Calculated properties

SiTe3S (Cm); rev-vdW-DF2; mean atomic volume 27.9 Å3/atom
MnFe<sub>2</sub>CoNi<sub>8</sub> (C2/m, No. 12), [100] axis strained uniaxially by +1%; MEAM (force field); mean atomic volume 11.3 Å3/atom
Sn<sub>4</sub>GeSiO<sub>8</sub> (P3m1, No. 156); DFT-PBE; mean atomic volume 16.8 Å3/atom
Na<sub>2</sub>YS<sub>2</sub>F (Cmmm, No. 65); SevenNet-0 (machine-learned potential); mean atomic volume 21.9 Å3/atom
InAlN<sub>2</sub> (Pna2<sub>1</sub>, No. 33), [010] axis strained uniaxially by -1%; DFT-r2SCAN; mean atomic volume 12.7 Å3/atom
AuCuSn<sub>2</sub> (Imm2, No. 44); DFT (LDA); mean atomic volume 19.8 Å3/atom
24R-SiC, (0001)-plane biaxial strain: -1%; Vashishta (force field); mean atomic volume 10.2 Å3/atom; vs observed: unstrained SiC (24-layer polytype, R3m): volume 10.37 Å³/atom (diffraction)
In<sub>6</sub>Ga<sub>2</sub>Te<sub>7</sub>S (Amm2, No. 38), at 2 GPa; PET-OMat-S (machine-learned potential); mean atomic volume 29.2 Å3/atom
SnSi<sub>3</sub> (P-4m2, No. 115); SCAN; mean atomic volume 23.2 Å3/atom
Al2Ga6Te3Se3S2 (Pm), at 3 GPa; MACE-MPA-0+D3(BJ) (machine-learned potential); mean atomic volume 23.7 Å3/atom
Cd<sub>6</sub>MgSeTe<sub>6</sub> (Cm, No. 8); DFT-r2SCAN; mean atomic volume 34.1 Å3/atom
BaAl<sub>2</sub>SnO<sub>6</sub> (R32, No. 155); SevenNet-0 (machine-learned potential); mean atomic volume 11.5 Å3/atom